Simulation summary

Within DFT (r2SCAN), Y₄S₅ (space group I4/m, tetragonal) is found to have a calculated band gap E_g of 0.00 eV.
AgTe₃I (space group Pmna, orthorhombic) was studied in r²SCAN+rVV10, where its calculated band gap E_g equals 1.09 eV.
delafossite AgAlO2 (space group R-3m) was studied in hybrid DFT (HSE06), where its calculated band gap E_g equals 2.84 eV. In experiments on it, the band gap is 3.2 eV (3-layer polytype, powder, diffuse reflectance).
Within hybrid DFT (HSE06), MgTiSb₂O₆ (space group R3m, rhombohedral) is found to have a calculated band gap E_g of 4.10 eV.
Co₃Sn₂Si (space group P6/mmm, hexagonal) was studied in DFT (r2SCAN), where its calculated band gap E_g equals 0.00 eV.
Within an optimally tuned hybrid with spin-orbit coupling, K₃Au₃P₂ (space group R-3m, rhombohedral) is found to have a calculated band gap E_g of 1.51 eV.
Ca₃Ge₃Te₂S₄ (space group P-3m1, trigonal) was studied in hybrid DFT (HSE06), where its calculated band gap E_g equals 1.25 eV.
AlB2-type holmium diboride was studied in DFT (r2SCAN) (remark: 4f levels left out), where its calculated band gap E_g equals 0.00 eV.
Within hybrid DFT (HSE06), NbO₂(ClO₂) (space group C2, monoclinic) is found to have a calculated band gap E_g of 2.77 eV.
BeAl₂Se₄ (space group Fd-3m, cubic) was studied in r²SCAN+rVV10, where its calculated band gap E_g equals 1.80 eV.
Ge₃Se₂Br₂ (space group Cm, monoclinic) was studied in r²SCAN+rVV10, where its calculated band gap E_g equals 1.02 eV.
PbTiF₆ (space group R-3m, rhombohedral) was studied in hybrid DFT (HSE06), where its calculated band gap E_g equals 6.01 eV.
Ti2O3S (space group C2) (start: r²SCAN) was studied in GW (G0W0 from r²SCAN), where its calculated band gap E_g equals 1.56 eV.
SrTl2Bi (space group P4mm) was studied in DFT (r2SCAN), where its calculated band gap E_g equals 0.00 eV.
Within DFT (r2SCAN), Ga₃O₃(BO₃) (space group P6₃/m, hexagonal) is found to have a calculated band gap E_g of 3.99 eV.
Within hybrid DFT (HSE06), Hf₂N₂Se (space group Immm, orthorhombic) is found to have a calculated band gap E_g of 2.94 eV.
lithium aluminum iodide (space group Pc, monoclinic) was studied in hybrid DFT (HSE06), where its calculated band gap E_g equals 4.53 eV.
Within DFT (r2SCAN), NiCr2Se2S2 (space group Imma) is found to have a calculated band gap E_g of 0.00 eV.
In₂TeSe₂ (space group R-3m, rhombohedral) was studied in r²SCAN+rVV10, where its calculated band gap E_g equals 0.00 eV.
beryllium imide (space group Pmn2₁, orthorhombic) was studied in hybrid DFT (HSE06), where its calculated band gap E_g equals 5.25 eV.
Within hybrid DFT (HSE06), Mg₂Ti₃B₂O₄ (space group R-3m, rhombohedral) is found to have a calculated band gap E_g of 0.00 eV.
BaCa₃Ti₄O₁₂ (space group Pm, monoclinic) was studied in hybrid DFT (HSE06), where its calculated band gap E_g equals 3.79 eV.
cubic ZnIn2S4 (space group Fd-3m) was studied in hybrid DFT (HSE06), where its calculated band gap E_g equals 2.44 eV. Experimentally, it has a band gap of 2.4 eV (spinel, 80 K, photoluminescence and resonant Raman).
Within DFT (r2SCAN), AgZn2InS4 (space group I-42m) is found to have a calculated band gap E_g of 1.52 eV. Measurements on Ag0.5In0.5ZnS2 (alloy) find an optical gap of 1.95 eV (solid solution of ZnS and AgInS2).